Calculated properties

| Crystal | Space group | System | experiment | Theory | Remark | Magnetic moment per atom [μB/atom] |
|---|---|---|---|---|---|---|
| Mn2ZrCSi | Cmcm | FM | - | mTASK | - | 1.00 |
| Sr2CoN2O8 | C2/m | P = 8 GPa | - | LDA+U | - | 0.23 |
| Mg2MnCl6 | C2/m | spins ferromagnetic | - | rev-vdW-DF2 | - | 0.56 |
| Hf5FeAg4 | P4/mmm | - | - | DFT-r2SCAN | - | 0.15 |
| MgCo2Cd | P4/mmm | - | - | DFT-PBEsol | not the ground state | 0.59 |
| PuCo2 | Fd-3m | - | - | DFT-PBEsol | doubtful | 1.09 |
| TiReS3Se | R3m | - | - | r2SCAN+rVV10 | - | 0.12 |
| TiBrI2 | Ama2 | uniaxial ε_[010] = +3%, ε⊥ = 0 | - | r2SCAN+D3(BJ) | - | 0.25 |
| Ti2Pt6B | Fm-3m | - | - | DFT-PBEsol | doubtful: two programs disagree under PBEsol | 0.29 |
| HfFe2B2 | I4/mmm | - | - | DFT-PBEsol | - | 0.00 |
| Fe2Te | Cmcm | - | - | HISS | - | 1.94 |
| Fe2Co3Pt2Ni | Amm2 | - | - | DFT-r2SCAN | - | 1.62 |
| Mn2PtNiN | P4/mmm | P = 10 GPa | - | DFT-r2SCAN | - | 1.64 |
| FeMn2S4 | C2/m | - | - | DFT (LDA) | - | 0.24 |
| Fe7Co5PtNi | P4mm | at 5 GPa | - | OFR2 | - | 2.13 |
| VTe2 | R3m | - | - | HSE06+D3(BJ) | - | 0.33 |
| TiMo3S2Se4Te2 | P3m1 | - | - | r2SCAN+D3(BJ) | - | 0.10 |
| Fe4B3 | C2/c | - | - | DFT-PBEsol | - | 0.89 |
| TmBi2O4Cl | P4/mmm | - | - | DFT-HSE06 | - | 0.25 |
| CoPtAl2 | P1 | - | - | HISS | - | 0.33 |
| PuSe2 | P4/nmm | - | - | DFT-PBEsol | - | 1.65 |
| Fe10CoPd | C2/m | [010] axis strained uniaxially by +2% | - | DFT (LDA) | - | 2.32 |
| Heusler NbCo2Al | Fm-3m | - | saturation moment per atom = 0.338 μB (at 4.2 or 5 K) | GAM | - | 0.50 |
| VS | Fm-3m | - | - | vdW-DF-cx | not the ground state | 1.38 |
| CoFePdNi | P2/m | - | CoFePdNi (alloy, Fm-3m): saturation moment per atom = 1.453 μB (50 K, isothermal magnetization) | TM | - | 1.41 |
| V2Sn3Se10 | P-3m1 | at 8 GPa | - | rVV10 | - | 0.16 |
| Hf4MnFe3 | P4/mmm | - | - | DFT-PBEsol | - | 0.00 |
| Fe4IrCoSi2 | P-4m2 | - | - | DFT-r2SCAN | - | 1.32 |
| Co6N | P-31m | spins alternating (0001) planes | - | DFT-PBEsol | - | 0.00 |
| NpAsSe | P4/nmm | - | - | DFT-r2SCAN | - | 1.25 |
| B2 FeAl | - | biaxial ε∥ = +0.8%, (111) plane | - | DFT-PBEsol | - | 0.35 |
| Ba3Mn2O3S4 | P63 | - | - | DFT-PBEsol | - | 0.45 |